Computed values

Bi2ClInTe4 [C2/m] by DFT (PBEsol) -> average volume per atom 32 Å3/atom
orthorhombic IrV by HSE12s -> average volume per atom 13 Å3/atom [experiment: volume = 13.67 Å³/atom (diffraction)]
Ge2LaMg [P4/mmm] by DFT (r2SCAN) -> average volume per atom 23 Å3/atom
Ta2NbAu6 [R-3m] by DFT (PBEsol) -> average volume per atom 17 Å3/atom
AsAuGe [P3m1] by hybrid DFT (HSE06) -> average volume per atom 19 Å3/atom
AuCuPdTi [I-4m2] by hybrid DFT (HSE06) -> average volume per atom 15 Å3/atom
B2N2NiY2Zn [P-4m2] by MACE-MPA-0 (machine-learned potential) -> average volume per atom 12 Å3/atom
CdHg5S2Se4 [P1], +1% biaxial strain in the (001) plane by Stillinger-Weber (force field) -> average volume per atom 27 Å3/atom
BaNb2O6 [Pbam] by DFT (r2SCAN) -> average volume per atom 14 Å3/atom [experiment: BaNb2O6 (P21/c): volume = 13.86 Å³/atom (diffraction)]
Cs5AuSOSe [P4mm] by DFT (LDA) -> average volume per atom 39 Å3/atom
CdO [Fm-3m] by DFT (PBEsol) -> average volume per atom 13 Å3/atom [experiment: volume = 12.94 Å³/atom (diffraction)]
Sr3GeO [Imma] by HISS -> average volume per atom 25 Å3/atom [experiment: Sr3GeO (Pnma): volume = 25.73 Å³/atom (diffraction)]
CaLaSi2 [Amm2] by PET-OMat-S (machine-learned potential) -> average volume per atom 25 Å3/atom
SrCO3 [R3m] by DFT (PBEsol) -> average volume per atom 13 Å3/atom [experiment: SrCO3 (Pnma): volume = 12.84 Å³/atom (diffraction)]
Nb2Ru [P-3m1], 8 GPa by r²SCAN+D3(BJ) -> average volume per atom 16 Å3/atom
Ni3In2Ge [P6/mmm] by HISS -> average volume per atom 16 Å3/atom
silicon ditelluride [Ibam] by HSE06+D3 -> average volume per atom 36 Å3/atom
sodium tetrathiotantalate [I-42m] by r²SCAN+D3(BJ)-ATM -> average volume per atom 28 Å3/atom
Mg2PtSrZn [I4mm] by PET-OMat-S (machine-learned potential) -> average volume per atom 23 Å3/atom
Pd2W [Immm], biaxially strained by +1% in the (001) plane by PET-MAD-S 1.6 (machine-learned potential) -> average volume per atom 15 Å3/atom
AgInO8Te2 [C2/m] by DFT (PBEsol) -> average volume per atom 16 Å3/atom
BNbSe [R-3m] by DFT (LDA) -> average volume per atom 15 Å3/atom
MgHf4InC2 [P-6m2] by DFT (PBEsol) -> average volume per atom 18 Å3/atom
AlCuPt2 [P4/mmm] by hybrid DFT (HSE06) -> average volume per atom 14 Å3/atom
Al2As4BGa [P3m1] by DFT (LDA) -> average volume per atom 20 Å3/atom
ordered Hf0.75Ti0.25C [Cmmm] by SOGGA -> average volume per atom 12 Å3/atom
Ir3Zn [P4/mmm] by DFT (PBEsol) -> average volume per atom 14 Å3/atom
strontium zincate [R-3m] by hybrid DFT (HSE06) -> average volume per atom 19 Å3/atom [experiment: SrZnO2 (Pnma): volume = 13.90 Å³/atom (diffraction)]
Al2Ru [I4/mmm], uniaxial strain ∥ [110]: -2.25% by GAM -> average volume per atom 14 Å3/atom
auric bromide [P-1] by rVV10 -> average volume per atom 30 Å3/atom [experiment: AuBr3 (P21/c): volume = 30.66 Å³/atom (diffraction)]
B2 ruthenium monoaluminide by HSEsol -> average volume per atom 13 Å3/atom [experiment: volume = 13.39 Å³/atom (diffraction)]
I6KLaNa2 [R3], biaxially strained by +1.5% in the (0001) plane by r²SCAN+D3(BJ) -> average volume per atom 43 Å3/atom